DFT results

PET-OMat-S (machine-learned potential) run on orthorhombic ScNbRu in Pmmm finished: formation energy = -0.27 eV/atom
hybrid DFT (HSE06) run on Fe7Ni in Fm-3m (remark: not the ground state) finished: volume = 12.5 Å³/atom
PET-MAD-S 1.6 (machine-learned potential) run on FrK2Hg3Sb2 in R-3m finished: lowest optical phonon at the zone centre (negative if imaginary) = -31.37 cm⁻¹
DFT (r2SCAN) run on infinite-layer CaCuO₂, sheared by +1.8% between the [001] and [100] axes finished: density of states within about 0.2 eV of the Fermi level = 0.173 states/eV per atom, mean Fermi velocity = 6.797 10⁵ m/s, energy relative to the unstrained cell = 0.480 meV/atom, shear stress = 0.735 GPa
DFT (PBEsol) run on MgAg2SnTe3Se in Amm2, Cm order with 42% unlike pairs finished: volume = 31.1 Å³/atom
HSE06+D3(BJ) run on monoclinic Sn₂PtS₆ in C2/m, under 6 GPa finished: electron effective mass = 0.36 m_e
DFT (PBEsol) run on Fe2PtAgNi4 in P4/mmm finished: elastic constant C44 = 126.8 GPa, Poisson's ratio (Hill average) = 0.308, longitudinal speed of sound in a polycrystal = 5.435 km/s, transverse speed of sound in a polycrystal = 2.860 km/s, elastic Debye temperature = 414.8 K
optB88-vdW run on tetragonal TiNi₂Pt in P4/mmm, +3% (001) biaxial strain (remark: doubtful: the average over energy may be far from the value at the Fermi level itself, and can even change the other way) finished: density of states within about 0.2 eV of the Fermi level = 0.636 states/eV per atom
DFT (r2SCAN) run on orthorhombic Ba₂HfSnS₆ in Pmn2₁ finished: calculated band gap = 1.61 eV
optPBE-vdW run on monoclinic La₄Rh₄InPb in C2/m finished: density of states within about 0.2 eV of the Fermi level = 0.790 states/eV per atom
DFT (r2SCAN) run on FeGaAl in I4mm, at 8 GPa finished: calculated band gap = 0.26 eV
hybrid DFT (HSE06) run on CuAu-ordered CuInS₂ in P4̄m2, [110] axis strained uniaxially by -0.5% finished: lattice constant a = 3.938 Å, lattice constant c = 5.525 Å, density = 4.699 g/cm³, mean distance to the nearest neighbour = 2.373 Å, shortest distance from S to its first shell of neighbours = 2.339 Å, longest distance from S to its first shell of neighbours = 2.476 Å [expt.: unstrained CuInS2 (chalcopyrite, I-42d): density 4.75 g/cm³; unstrained CuInS2 (P-4m2): a = 3.932, c = 5.498 Å (single crystal, single-crystal X-ray diffraction)]
DFT (PBEsol) run on orthorhombic Fe₂CoNi₄ in Imm2 finished: formation energy = -0.02 eV/atom
HSE06+D3 run on HfPtO4 in I41md finished: lattice constant a = 6.636 Å, lattice constant c = 6.298 Å, density = 10.48 g/cm³, mean distance to the nearest neighbour = 2.000 Å, shortest distance from Pt to another atom = 1.980 Å
RS-DDH run on C5H4F2OS2 in C2/c, +0.5% biaxial strain in the (100) plane finished: calculated smallest direct gap = 6.380 eV
PET-OMat-S (machine-learned potential) run on Cr3Al4Ga4 in Cm finished: lowest optical phonon at the zone centre (negative if imaginary) = 96.80 cm⁻¹